## LiS<sub>2</sub>Y (I4<sub>1</sub>/amd), (001)-plane biaxial strain: +1.6%
PBEsol results
computed VBM–CBM gap: 1.8 eV

## La<sub>2</sub>O<sub>6</sub>PdZn (R-3)
optB86b-vdW results
remark: doubtful: it includes the strain energy of another functional's geometry
formation energy per atom: -2.4 eV per atom

## BaP<sub>2</sub>Ta (R-3m)
OFR2 results
formation energy per atom: -0.9 eV per atom

## CsNa2Bi (R-3m)
PBEsol results
formation energy per atom: -0.4 eV per atom

## Al<sub>7</sub>As<sub>3</sub>P<sub>4</sub> (R3m)
HSE06 results
computed VBM–CBM gap: 2.0 eV

## CoO<sub>2</sub>Pd delafossite, (10-10)-plane biaxial strain: -1.6%
HSEsol+SOC results
computed VBM–CBM gap: 0.0 eV
lab value: unstrained CoO2Pd (delafossite, R-3m): band gap 0 eV (metallic, no gap)

## MoIr2Zn (P4/mmm)
PBEsol results
wavenumber of the lowest-lying optical phonon at the Brillouin zone centre (negative if imaginary): 108.7 cm⁻¹

## PbTaO3 (Pm-3m)
r²SCAN results
density of states N(E) averaged over approximately E<sub>F</sub> ± 0.2 eV: 0.425 states/eV per atom